GaSe in Cm; HSE06+D3(BJ); calculated band gap: 1.70 eV; vs experimental value: GaSe (phase not stated): band gap 2.02 eV
Al2InP3 in Cc; HISS; calculated band gap: 2.61 eV
Sr6Pt2Au in P-31m, (11-20) surface, 14.8 Å film; r2SCAN; work function: 2.58 eV
Ge4SSe4Sn in R3m, aluminum dopant on a tin site (Al_Sn), 1/4 substitution; MACE-MPA-0 (machine-learned potential); substitution energy: -0.37 eV
Al3Pd2Y in P6/mmm, neutral palladium-on-aluminum antisite (Pd_Al), 54-atom host supercell, chemical potentials taken from the elemental phases; r2SCAN (remark: doubtful); defect formation energy: 0.17 eV
Ba2Ge2Mg6Si in Amm2; SevenNet-l3i5 (machine-learned potential); shear modulus (Hill average): 17.58 GPa; Young's modulus (Hill average): 45.40 GPa; highest zone-centre vibration of the computed cell: 238.4 cm⁻¹; energy of mixing from Ba2Mg6Ge3 and Ba2Mg6Si3 in the P-62m structure: 1.243 meV/atom; Poisson's ratio (Hill average): 0.291; longitudinal speed of sound in a polycrystal: 4.230 km/s
La2Mg5Y in I4/mmm; r²SCAN+SOC (remark: doubtful: it includes the strain energy of another functional's geometry); energy of formation: -0.10 eV/atom
Co3Cu, (11-20)-cut slab, approx. thickness: 7 Å, orientation: {110} (parent cubic basis); WC; density of states within about 0.2 eV of the Fermi level: 1.024 states/eV per atom; spin polarisation near the Fermi level: -67.86 %; largest spin moment on one atom: 1.845 μB
Co5Pt7 in Cm; LDA; density of states within about 0.4 eV of the Fermi level: 1.202 states/eV per atom; spin polarisation near the Fermi level: -40.79 %; largest spin moment on one atom: 1.812 μB
L10 MnPt, tin dopant on a platinum site (Sn_Pt), 1/16 substitution; r2SCAN (remark: doubtful: the run may have ended in a false, metastable or unconverged electronic or spin state); density of states within about 0.4 eV of the Fermi level: 0.340 states/eV per atom; largest spin moment on one atom: 4.100 μB
As14AuTe20 in R3; r²SCAN+rVV10; calculated gap between filled and empty levels: 0.000 eV
Al3GaN4 in I-42m, carbon dopant on a nitrogen site (C_N), 1/20 substitution; PBEsol; net spin moment of the cell: 1 μB; largest spin moment on one atom: 0.374 μB
langasite-type Al3Ca3O14Si2Ta; r²SCAN+rVV10; calculated widest gap near the Fermi level: 5.289 eV; calculated gap between filled and empty levels: 5.289 eV
RhScTi in P4/nmm; r2SCAN; density of states within about 0.4 eV of the Fermi level: 0.851 states/eV per atom
S2Sb in C2/m, 2D form, thickness 1 layer; LDA; ionization energy: 5.55 eV
SnWMoSeS5 in Cm; rev-vdW-DF2; energy of formation: -0.59 eV/atom
Ca4Ti4O11 in Pm, neutral Ti vacancy (5-fold site), 38-atom cell, from the pure elements; r2SCAN (remark: doubtful: it includes the strain energy of another functional's geometry); defect formation energy: 3.76 eV
Ru2ScZr in Fm-3m; PBEsol+DMFT; largest lasting moment of a d shell in the paramagnet: 0.069 μB; largest instantaneous moment of a d shell: 1.444 μB
Co4Sn6Y in I-42m; PET-OMat-S (machine-learned potential); bulk modulus: 101 GPa
CoIr2Pt in R3m, (11-20) slab, 5.4-Å-thick slab; PBEsol; calculated band gap: 0.00 eV
Cd3S2Te in Imm2, (100) slab, 8.5-Å-thick slab; MACE-MPA-0 (machine-learned potential); surface energy: 0.22 J/m2
beta-NaS in P63/mmc; r2SCAN; volume: 22.0 Å³/atom; vs experimental value: NaS (R-3m): volume 26.23 Å³/atom (diffraction)
Ta4Cu3 in P6/mmm, neutral Cu-on-Ta antisite (14-fold site), 28-atom cell; mBEEF; density of states within about 0.4 eV of the Fermi level: 0.835 states/eV per atom
Al3Cu2Ta3 in P3m1, (11-20) slab, 10.9-Å-thick slab; HSE06; work function: 4.37 eV
GaNi4Sc in F-43m, manganese dopant on a nickel site (Mn_Ni), 1/16 substitution; SevenNet-l3i5 (machine-learned potential); substitution energy: 0.33 eV
NaLiBe2P2 in P-3m1, (11-20) surface, 7.3 Å film; LDA; electron affinity: 3.36 eV
BaMoO6Sb in P312, (11-20) slab, 5.4-Å-thick slab; r2SCAN; work function: 5.28 eV
Ag2BiK4Sb in Amm2; PBEsol+U; volume: 33.9 Å³/atom
GaInSSe in P3m1, 2D form, layer count 4; PBEsol+D3(BJ); hole mass (harmonic mean over directions): 3.052 m_e
CGe2PbSi6 in Cm; HSE06 (remark: doubtful: it includes the strain energy of another functional's geometry); energy of mixing from CGeSi3 and PbGeSi3 in the Imm2 structure: 79.04 meV/atom
Al3Ni7 in C2/m, (010) slab, 7.3-Å-thick slab; MACE-MPA-0 (machine-learned potential); surface energy: 2.36 J/m2
EuLiPSe4 in Ama2, neutral europium vacancy defect (Vac_Eu), 28-atom host supercell, chemical potentials taken from the elemental phases; MACE-MPA-0 (machine-learned potential); defect formation energy: 4.59 eV